Q: What does DFT (r2SCAN) give for the (100) surface of SrAgCuSiTe4 (I-4)?
A: The γ_surf is 0.2 J m-2.

Task: estimate the hybrid DFT (HSE06) result for Ge20Si3 (#223).
Answer: net spin moment 0.0 μ_B/atom

Task: estimate the DFT (r2SCAN) result for TlLa15O24 (#148).
Answer: volume per atom 18 A^3/atom

Task: estimate the RPBE result for Cu13Ta6Nb6O36 (C2/m) (compare: mixture).
Answer: RPBE band gap 0.00 eV

Task: estimate the r2SCAN+rVV10 result for ScAl3C3 (Pnma).
Answer: formation enthalpy -0.5 eV per atom

Task: estimate the DFT (r2SCAN) result for Ti2V5W5Cd6 (#99).
Answer: formation enthalpy 0.0 eV per atom

Q: What does DFT (r2SCAN) give for a neutral vacancy on the N sublattice in Ti12Mo4N15 (#123) (at the N-rich extreme)?
A: The formation enthalpy is 1.1 eV.

Q: What does r2SCAN+rVV10 give for Li6Cd2ZnSi3Se12 (#82)?
A: The crystallographic density Dx is 4.04 g/cc, the energy above the convex hull of competing phases is 6 meV atom⁻¹ and the cohesive energy is 3.49 eV per atom.

Q: What does DFT (r2SCAN) give for Cu2Mg3GeO6 (#12)?
A: The volume per atom is 11 A^3/atom.

Q: What does a hybrid's calculation of manganese's light (HSE06 ΔSCF on r2SCAN+U's structure, scaled to measurement) give for CaZrTeO6 (#149)?
A: The photon energy of Mn(II) emission is 2.48 eV.

Task: estimate the r2SCAN+rVV10 result for In2SeS2 (#166).
Answer: crystallographic density Dx 5.30 g/cc and cohesive energy 3.52 eV per atom

Q: What does hybrid DFT (HSE06) give for RbSc3Ta2W2O16 (#12)?
A: The formation enthalpy is -2.9 eV per atom.

Q: What does DFT (r2SCAN) give for the (111) surface plane of SrB3C3 (#223)?
A: The electron work function is 3.6 eV.

Q: What does DFT (r2SCAN) give for KBa2HfTaO7 (#123)?
A: The formation enthalpy is -3.2 eV per atom.

Task: estimate the DFT (r2SCAN) result for Pd4SnSb3 (#44).
Answer: formation enthalpy -0.5 eV per atom

Task: estimate the r2SCAN, harmonic result for Li8Hf3TiN8 (#156).
Answer: min. optical phonon freq. at Γ (DFT-r2SCAN, neg. if imag.) -62 cm⁻¹, r2SCAN maximum zone-center phonon frequency without the nonanalytic correction 692 cm⁻¹, lowest r2SCAN phonon frequency at zone-boundary points q = G/2 (negative if imaginary) -87 cm⁻¹, frequency of the leading phonon instability in r²SCAN (negative, 0 if no mode is unstable) -87 cm⁻¹ and highest frequency in the r²SCAN phonon dispersion 717 cm⁻¹

Task: estimate the r2SCAN+U+rVV10 result for CuCrO4 (copper(II) chromate) (#63).
Answer: bulk modulus 87 GPa

Task: estimate the DFT (r2SCAN) result for Mg3Mo2O9 (#62).
Answer: bulk modulus 58 GPa

Task: estimate the HSE06 with spin-orbit coupling result for Bi4TeS5 (P2/m).
Answer: minimum direct gap minus fundamental gap from HSE06 with spin-orbit coupling 0.11 eV and SOC-induced band gap narrowing (HSE06) 0.79 eV

Q: What does DFT (r2SCAN) give for Hf3Ti2N6 (#194)?
A: The crystallographic density Dx is 9.18 g/cc, the cohesive energy is 6.99 eV per atom and the electronic DOS g(EF) is 0.135 per eV per atom.

Q: What does vdW-DF-cx give for BaSrIr (R-3m)?
A: The crystallographic density Dx is 7.33 g/cc, the energy above the convex hull of competing phases is 80 meV atom⁻¹ and the electronic DOS g(EF) is 0.83 per eV per atom.

Task: estimate the DFT (r2SCAN) result for VFe3B4 (#11) (remark: the magnetic order is undecided).
Answer: largest local moment 2.27 μB, saturation magnetization 1.13 T, magnitude of the spin polarization at the Fermi level 33 % and lowest energy among non-FM spin configurations, referenced to FM 1 meV per magnetic atom

Q: What does hybrid DFT (HSE06) give for LaBeB3O7 (#7)?
A: The calculated smallest direct band-gap energy Eg,dir is 7.55 eV, the calculated energy gap including spin-orbit interaction is 7.35 eV, the crystallographic density Dx is 4.79 g/cc and the energy above the convex hull of competing phases is -9 meV atom⁻¹.

Q: What does DFT (r2SCAN) give for PtSiSb (#61)?
A: The volume per atom is 20 A^3/atom.
In experiments on it, the volume is 18.99 Å³/atom (diffraction).

Task: estimate the DFT (r2SCAN) result for RbLa2Au4 (#139).
Answer: volume per atom 28 A^3/atom

Task: estimate the DFT (PBEsol) result for DyRuSi2 (#63).
Answer: shear modulus 71 GPa and Young's modulus of elasticity 182 GPa

Task: estimate the DFT (r2SCAN) result for La6Ti4TcSb6SiO36 (#143).
Answer: volume per atom 14 A^3/atom

Q: What does r2SCAN+rVV10 give for HgMo2Te4 (#164)?
A: The volume per atom is 26 A^3/atom.

Q: What does DFT (r2SCAN) give for Er8Co23PdB16 (Fmmm) (remark: 4f moments left out; the magnetic order is undecided)?
A: The net spin moment is 0.0 μ_B/atom.

Task: estimate the DFT (r2SCAN) result for HfMnP (Pnma) (elements: metals).
Answer: lowest antisite pair formation energy 2.85 eV

Task: estimate the DFT (r2SCAN) result for Co15Pt5Cu7Ge (#164) (remark: the magnetic order is undecided).
Answer: largest local moment 2.05 μB, saturation magnetization 1.04 T, magnitude of the spin polarization at the Fermi level 36 % and lowest energy among non-FM spin configurations, referenced to FM 0.0 meV per magnetic atom

Q: What does DFT (r2SCAN) give for the (010) surface of Sc2SiO5 (P-1)?
A: The ionisation energy is 6.7 eV.